- La₂SbSe (space group P4/mmm, tetragonal): AM05 density of states within about 0.4 eV of the Fermi energy 0.452 states/eV per atom
- Ti₂W₃Ta₃ (space group Immm, orthorhombic): PBEsol K0 212 GPa
- TaTi (space group P4/nmm), +3% biaxial strain in the (100) plane, other dimensions held: SCAN calculated energy gap 0.00 eV
- Ga4N2PAs (space group P3m1): r2SCAN calculated energy gap 0.00 eV
- CuAl2O4 (space group Fd-3m), -1% uniaxial strain along [001]: PBEsol cell volume per atom 9.4 Å³ per atom; vs observed: unstrained CuAl2O4 (Fd-3m): volume = 9.33 Å³/atom (diffraction)
- ZnSnPb₂S₄ (space group P4/mmm, tetragonal): PET-MAD-S 1.6 (machine-learned potential) (remark: without LO-TO splitting) top zone-centre optical mode 317 cm-1
- TlFe₇N₂ (space group P4/mmm, tetragonal): WC E_form -0.04 eV per atom
- Si₃Bi₄ (space group P4̄3m, cubic): SCAN E_form 0.38 eV per atom
- SrZrO₃ (SZO) (space group Cmcm, orthorhombic), sheared by +5.4% between the [100] and [001] axes: HSE06 calculated direct gap Eg,dir 5.037 eV, energy difference ΔE with respect to the unstrained lattice 11.26 meV/atom, τ 4.810 GPa
- vacancy-ordered double perovskite Rb₂SeBr₆ (space group Fm3̄m, cubic): PET-MAD-S 1.6 (machine-learned potential) E_form -1.18 eV per atom
- InAlPd₂Ta₂ (space group P4̄m2, tetragonal): PBEsol cell volume per atom 18.7 Å³ per atom
- Mg₃Hg₃SSe₅ (space group P3m1, trigonal): r2SCAN K0 51 GPa
- MoCdF₆ (space group R3̄, rhombohedral), fixed ZnMoF₆ cell: HSE06 largest local spin magnetic moment μ_spin 1.723 μB
- BSc₃Al₃Sb₇ (space group R3m, rhombohedral): SevenNet-l3i5 (machine-learned potential) E_form -0.10 eV per atom
- CuAlS₂ (space group R3̄m, rhombohedral): MACE-MPA-0+D3(BJ) (machine-learned potential) E_form -0.79 eV per atom
- Cu₂ZnSnS₄ (copper zinc tin sulfide) (space group Pmn2₁, orthorhombic), +1.2% (010) biaxial strain: HSE06 lattice parameter a 7.743 Å, b 6.607 Å, unit cell dimension c 6.406 Å, calculated density 4.453 g cm⁻³, mean NN distance 2.349 Å, shortest Cu–neighbor distance in the first coordination shell 2.333 Å; vs observed: unstrained Cu2ZnSnS4 (tetragonal, I-4): density = 4.61 g/cm³
- ZnPtMnTi (space group I4̄m2, tetragonal): PBEsol+SOC total magnetic moment per atom 0.00 μ_B/atom
- Mg₂SiGeP₂As₂ (space group P1, triclinic), P1 ordered phase, 58% dissimilar pairs: PET-OMat-S+D3(BJ) (machine-learned potential) E_form -0.29 eV per atom
- BaCa₂I₆ (space group P3̄1m, trigonal), at a pressure of 1 GPa: MVS calculated direct gap Eg,dir 4.520 eV
- VBr2Cl (space group Ama2): HSE12 calculated energy gap 2.35 eV
- triclinic CaGe₂O₅, -1.5% (001) biaxial strain: r2SCAN energy difference ΔE with respect to the unstrained lattice 4.885 meV/atom, average of the two in-plane principal stresses (tension taken as positive) -4.305 GPa
- wurtzite cadmium telluride (space group P6₃mc, hexagonal), -0.8% (101̄0) biaxial strain: PBEsol hole eff. mass (directional harmonic avg.) 0.176 mₑ, energy difference ΔE with respect to the unstrained lattice 0.962 meV/atom, average of the two in-plane principal stresses (tension taken as positive) -0.507 GPa; vs observed: unstrained CdTe (F-43m): hole mass = 0.72 mₑ (of the heavy hole)
- Al₃RhPt₂ (space group P4/mmm, tetragonal): PBEsol (remark: without LO-TO splitting) top zone-centre optical mode 357 cm-1
- Tl₂GeSe₃ (space group P1̄, triclinic), -1.5% (001) biaxial strain: PBEsol energy difference ΔE with respect to the unstrained lattice 1.567 meV/atom, average of the two in-plane principal stresses (tension taken as positive) -0.499 GPa
- Ga7AlN8 (space group Cm): HSE06@PBE calculated direct gap Eg,dir 3.411 eV
- AuCuIn2Pb4 (space group P3m1), on the lattice of AuCuIn2Sn4: BEEF-vdW calculated energy gap 0.00 eV
- cuprite (copper(I) oxide), sheared by +2.25% between the [110] and [001] axes: PBEsol+D3 hole eff. mass (directional harmonic avg.) 0.812 mₑ; vs observed: unstrained Cu2O (Pn-3m): hole mass = 0.58 m_e (cyclotron resonance)
- TiSe2 (space group P42/mnm): PBEsol E_form -1.01 eV per atom
- RhFe₄Cr (space group F4̄3m, cubic), +2.25% (001) biaxial strain: LDA (remark: doubtful) total magnetic moment per atom 0.86 μ_B/atom
- TiWRu3Co2Ni (space group I212121), at 8 GPa: BEEF-vdW density of states within about 0.4 eV of the Fermi energy 1.016 states/eV per atom
- AgRb₅O₂S (space group P4/mmm, tetragonal): HSE06 calculated density 3.441 g cm⁻³, mean NN distance 2.616 Å, lattice parameter a 5.519 Å, unit cell dimension c 9.495 Å, S-site bond length averaged over the 12 nearest neighbours 3.697 Å
- montroydite (mercury(II) oxide) (space group Pnma, orthorhombic), uniaxially strained by -1.6% along [010]: r2SCAN+D3(BJ) energy at which optical absorption first reaches 10 per micrometre 2.817 eV, reflectance (589 nm) 21.49 %, real refractive index (589 nm) 2.703, extinction coefficient κ (λ = 589 nm) 0.247, real refractive index (193 nm) 1.836, extinction coefficient κ (λ = 193 nm) 1.108; vs observed: unstrained HgO (yellow, Pnma): refractive index = 2.37